Calculated properties

A helium interstitial in monoclinic PdP2 (palladium diphosphide) [C2/c, #15] was studied in r2SCAN, where its binding energy Eb of one inserted He atom equals -1.51 eV, its partial atomic volume of a single added He atom equals 7.3 Å³ and its change in the cell's net magnetic moment due to a single helium interstitial equals 0.00 Bohr magnetons.
Within r²SCAN+rVV10, the (01-1) surface plane of triclinic NaMoSeS [P-1, #2] is found to have a surface energy per unit area of 0.63 J/m^2.
Within r2SCAN, rhombohedral Zr3(CN2)N3 [R3m, #160] is found to have a computed Eg of 0.00 eV.
When KCa2Nb3O10 (P21/m) is measured, the volume is 13.85 Å³/atom (diffraction). Within r2SCAN, Dion–Jacobson potassium calcium niobate [P21/m, #11] is found to have a volume of 13.8 Å³ per atom.